First-principles data

| Crystal | Symmetry | Case | measured | Theory | Atomic volume [Å³/atom] |
|---|---|---|---|---|---|
| InGaAs2 | P3m1 | - | - | DFT-PBE | 27 |
| CoPt₂NiGe₄ | No. 6 | -1.6% uniaxial strain parallel to [100] | - | vdW-DF-C09 | 15 |
| Ga₃AlSbPAs₂ | No. 6 | +0.75% equibiaxial strain in (001) | - | PET-MAD-S 1.6+D3(BJ) (machine-learned potential) | 23 |
| InS | No. 12 | under an applied pressure of 1.5 GPa | InS (Pnnm) at ambient pressure: volume = 23.29 Å³/atom (diffraction) | vdW-DF-cx | 22 |
| ordered Sc₀.₂₅In₀.₇₅N | No. 221 | - | - | PET-OMAD-S (machine-learned potential) | 12 |
| Ti₄Nb₃Al₉ | No. 123 | -3% equibiaxial strain in (001) | - | revTPSS | 16 |
| Na2TaNbO6 | R3 | +2% biaxial strain in the (0001) plane | - | DFT-r2SCAN | 12 |
| Pt2SiGe | Pmc21 | - | - | DFT-PBEsol | 16 |
| CdS | No. 186 | - | CdS (F-43m): volume = 24.81 Å³/atom (diffraction) | DFT-r2SCAN | 25 |
| Rb₂SnO₂ | No. 19 | -0.5% equibiaxial strain in (001) | unstrained Rb2SnO2 (P212121): volume = 24.10 Å³/atom (diffraction) | PET-OMat-S+D3(BJ) (machine-learned potential) | 24 |
| TaSi₃C₂Ge₂ | No. 156 | - | - | GFN1-xTB (tight binding) | 15 |
| BaCd₂CSe | No. 156 | +1% equibiaxial strain in (0001) | - | DFT (LDA) | 23 |
| VNiGe2Si2 | F222 | - | - | DFT-PBEsol | 13 |
| IrRhAl₂ | No. 123 | - | - | DFT (LDA) | 13 |
| Zr2Ti2Hf3Si5 | C2 | at 3 GPa | - | DFT-r2SCAN | 17 |
| Y₂HfGeO₇ | No. 8 | - | - | DFT-PBEsol | 15 |
| ZrTa₂ | No. 227 | - | - | DFT-r2SCAN | 20 |
| ordered Ge₀.₅Si₂.₅N₄ | No. 82 | - | - | rev-vdW-DF2 | 10 |
| TiTaC₂ | No. 166 | +3% equibiaxial strain in (0001) | - | PET-OMat-S (machine-learned potential) | 11 |
| GaAlNBi | No. 25 | - | - | DFT-r2SCAN | 20 |
| ordered Ta₀.₂₅Nb₀.₇₅C | No. 221 | - | - | DFT-PBE | 11 |
| Sc₂GeSnO₆ | No. 146 | - | - | DFT-PBE | 13 |
| Ga₂BAl₃N₆ | No. 157 | -2% equibiaxial strain in (0001) | - | PET-OMAD-S (machine-learned potential) | 10 |
| Ta₃WS₈ | No. 44 | +1.2% equibiaxial strain in (010) | - | DFT (LDA) | 18 |